Simulation summary

formula, symmetry, case, functional, remark, result, measured
Cs4SiSnZn2, Amm2, -, HSE06, -, enthalpy of formation -0.1 eV atom⁻¹, -
HgTe, C222, -, HSE06, -, density of states N(E) averaged over approximately E_F ± 0.4 eV 0.036 states/eV per atom, -
Al2Sn2Se3S, Fmm2, -4.5% uniaxial strain along [010], HSE06, -, calculated electronic band gap 0.0 eV, -
AgCs3F4, Immm, -, HSE06, -, calculated electronic band gap 4.1 eV, -
Ag2NiW, P4/mmm, -, SOGGA, -, enthalpy of formation 0.8 eV atom⁻¹, -
AlB3Ga3N7, R3m, at 12 GPa, HSE06, -, calculated electronic band gap 4.0 eV, -
Pb3S4TeZn2, R3m, -, r2SCAN, -, crystallographic density D_x 5.610 g/cm3; mean nearest-neighbor separation 2.594 angstrom; cell parameter a 4.077 angstrom; lattice parameter c 62.19 angstrom; average distance from the Pb site to its 4 nearest neighbors 2.902 angstrom, -
Al2InPSb2, Cm, -, MS0, -, volume 28 Å3/atom, -
BrCl3Se4V4, Cm, -, r2SCAN+D3(BJ), -, compression modulus 32 GPa, -
Al6CuSi2, P-62m, -, HSE06, -, calculated electronic band gap 0.0 eV, -
AgF4Sr, I4/mcm, -, SOGGA, -, calculated electronic band gap 0.0 eV, -
zinc-blende GaN, F-43m, +1.5% uniaxial strain along [111], PET-OMat-S (machine-learned potential), -, volume 12 Å3/atom, unstrained GaN (P63mc): volume = 11.52 Å³/atom (diffraction)
PtS6SnTi, R3, at 2 GPa, SCAN+rVV10, -, volume 20 Å3/atom, -
KBaSeBr, P4/mmm, -, M06-2X, -, "calculated direct gap E_g,dir 5.200 eV", -
AlBiInP, Pmc21, -, PBEsol, -, θ_D from the mean sound velocity 219.0 K, -
Sc5AlN6, P2/m, -, r2SCAN, -, enthalpy of formation -2.0 eV atom⁻¹, -
CaNP, P21/m, -, LDA, -, frequency of the lowest Γ-point optical mode (negative values denote imaginary frequencies) 117.3 cm^-1, -
ordered Ge0.5Si0.5C, R3m, at 15 GPa, PBEsol on HSE06 bands with spin–orbit coupling, doubtful, "one-third of the trace of the electron mobility tensor at room temperature 1036 cm2/V·s; basal-plane component of the electron mobility tensor at room temperature 922.3 cm2/V·s; c-axis electron mobility at room temperature 1263 cm2/V·s; hole mobility at room temperature averaged over x, y and z 347.3 cm2/V·s; basal-plane hole mobility at room temperature 494.0 cm2/V·s; μ_h along c at room temperature 53.87 cm2/V·s", -
Cs2F5OTa, I4mm, -, HSE06, -, calculated electronic band gap 6.9 eV, -
BiLi3SSe3, Cm, -, GW (G₀W₀@HSE06), -, calculated electronic band gap 2.2 eV, -
Hf2Sn2PtS10, P-3m1, -, rVV10, -, hole effective mass (harmonic mean over directions) 1.575 m_e; isotropic shear modulus μ (Hill approximation) 24.77 GPa; E_VRH 61.74 GPa; second-order elastic constant C11 137.7 GPa; second-order elastic constant C12 33.88 GPa, -
Cu2InTa, Fm-3m, +3% (110) biaxial strain, r2SCAN, -, crystallographic density D_x 11.17 g/cm3; mean nearest-neighbor separation 2.681 angstrom; distance from copper to the closest atom in its first coordination shell 2.679 angstrom; longest Cu–neighbour distance in the first coordination sphere 2.790 angstrom; strain along the (110) plane normal -2.854 %, -
Au4CaSb2, R-3m, -, MS-PBEl, -, volume 23 Å3/atom, -
I2Mg2Se, P-3m1, -, rev-vdW-DF2, -, volume 28 Å3/atom, -